Crystal	Symmetry	System	Functional	V/N [A^3/atom]	observed
alpha-Bi2O3	P21/c	-	r2SCAN	16.7	volume 16.47 Å³/atom (diffraction)
In2Al3AsSb4	R3m	-	LDA	29.2	-
Mg2SiO4	Cmc21	+1.2% (001) biaxial strain	PBEsol	8.9	unstrained Mg2SiO4 (Pnma): volume 10.37 Å³/atom (295 K, diffraction)
SbTe2	C2/m	-	PET-OMAD-S+D3(BJ) (machine-learned potential)	29.4	-